Crystal; Symmetry; System; Theory; Remark; Result; expt.
Lu4 N2 S2 Se1; C2/m, #12; -; PET-OMat-S (machine-learned potential); -; lowest q = 0 optical phonon frequency ν_opt (minus sign if imaginary) 73.17 cm^-1; -
Hf2N2AtBr; C2/c; -; rVV10; -; bulk modulus B 42 GPa; -
Al1 Ga3 P3 Sb1; R3m, #160; in the Ga3AlP3As lattice; r²SCAN; -; "average nearest-neighbor distance 2.342 Å; mean distance between the antimony site and the 4 closest atoms 2.518 Å"; -
orthorhombic Ag3Sn; -; +1.5% uniaxial deformation along [010]; HSE; -; lowest q = 0 optical phonon frequency ν_opt (minus sign if imaginary) 62.94 cm^-1; -
S2 Sn1 Zn1; C2, #5; -; PBEsol+SOC; -; computed minimum direct energy gap 1.289 eV; -
orthorhombic YInO3; -; [001], [010] shear strain component = +2.25%; GGA-PBEsol; -; "ΔE vs. the undeformed cell 0.908 meV/atom; shear stress component 1.014 GPa"; -
La1 Lu1 O3; P-6m2, #187; -; r2SCAN+D3(BJ); -; "average ε∞ 3.446; n∞ (orientational average) 1.856; extraordinary minus ordinary refractive index 0.242"; -
Mg1 N2 Ti1; R-3m, #166; biaxial ε∥ = +2%, (0001) plane; r²SCAN; -; computed band gap Eg 0.78 eV; -
Ag1 Mg2 Rb1 Sb2; P4mm, #99; -; MS-B86bl; -; density of electronic states g(E) within roughly 0.4 eV on either side of the Fermi level 0.198 states/eV per atom; -
Mg5 S1 Te4; R3m, #160; -; GGA-PBEsol; -; effective mass of electrons 0.22 m_0; -
Al3 Au1 Si2 Y3; P-62m, #189; -; GGA-PBEsol; -; formation energy from the elements -0.76 eV/atom; -
VAlC2; P3m1; -; HSE; doubtful: it relaxed to a cell whose proportions differ from the given one's by over 8%; computed minimum direct energy gap 0.658 eV; -
Bi1 Cu1 S3 Sr1; Cmcm, #63; -; r²SCAN; -; atomic volume 22.7 A^3/atom; -
Ag2 At6 Hg1 Li3; P31m, #157; -; PET-MAD-S 1.6 (machine-learned potential); without LO-TO splitting; highest Γ-point phonon frequency 262 cm^-1; -
InGa2AlSb4; P-42m; +2% biaxial strain in the (001) plane, other dimensions held; CAM-B3LYP; -; "computed minimum direct energy gap 2.458 eV; ΔE vs. the undeformed cell 8.618 meV/atom; average in-plane stress (tensile positive) 2.297 GPa"; -
Ag1 Cu1 Mg1 Sn1 Te4; I-4, #82; -; GW (G0W0@HSE06); -; computed minimum direct energy gap 0.891 eV; -
Cs2 F5 Mo1 O1; I4mm, #107; biaxial ε∥ = -2.4%, (001) plane; PET-OMat-S+D3(BJ) (machine-learned potential); without LO-TO splitting; highest Γ-point phonon frequency 845 cm^-1; -
Al2 As1 Ga2 N3; P3m1, #156; at 5 GPa; r²SCAN; -; computed band gap Eg 0.00 eV; -
Co2 Ge1 Ti1; Fm-3m, #225; in the TiCo2Si lattice; r²SCAN; without LO-TO splitting; highest Γ-point phonon frequency 291 cm^-1; -
Al2 C4 Mo3 Nb3; P3m1, #156; -; r²SCAN; -; density of electronic states g(E) within roughly 0.4 eV on either side of the Fermi level 0.555 states/eV per atom; -
Ni1 Si1; Pmmn, #59; in the NiAl lattice; HSE; -; "density of electronic states g(E) within roughly 0.2 eV on either side of the Fermi level 0.178 states/eV per atom; mean carrier speed at the Fermi energy 5.817 10⁵ m/s"; -
RbKTl2Au4Te4; C2/m; -; GGA-PBEsol; -; formation energy from the elements -0.38 eV/atom; -
Mo1 Sn1 W1; I4/mmm, #139; at 4.5 GPa; HSE; -; atomic volume 18.0 A^3/atom; -
Pt3 Zn5; Cmmm, #65; -; r²SCAN; -; formation energy from the elements -0.51 eV/atom; -
Ba1 Ca2 O1 Sb2 Sr1; I4mm, #107; -; vdW-DF3-opt2; -; lowest q = 0 optical phonon frequency ν_opt (minus sign if imaginary) 64.21 cm^-1; -
F6 Li2 Zr1; P-31m, #162; -; GW (G0W0@r2SCAN); -; computed band gap Eg 11.09 eV; -
SnSi4Ge5; R3m; -; PET-MAD-S 1.6 (machine-learned potential); -; atomic volume 22.8 A^3/atom; -
PtTe; Cmcm; -; r2SCAN+SOC; -; computed band gap Eg 0.00 eV; PtTe (R-3m): band gap = 0 eV (a metal, no gap)
Al1 O4 W1; Cmmm, #65; biaxial ε∥ = -1%, (001) plane; PET-OMAD-S (machine-learned potential); without LO-TO splitting; highest Γ-point phonon frequency 892 cm^-1; -
zircon-type LuVO4; I41/amd; +0.8% biaxial strain in the (001) plane; SevenNet-0+D3(BJ) (machine-learned potential); -; atomic volume 13.0 A^3/atom; unstrained LuVO4 (I41/amd): volume = 12.80 Å³/atom (298 K, diffraction)
F6 Sr1 Te1; Fm-3m, #225; -; HSE; -; atomic volume 22.7 A^3/atom; -
KRhS2; P-3m1; -; PBEsol+SOC; -; hole eff. mass (directional harmonic avg.) 1.312 m_0; -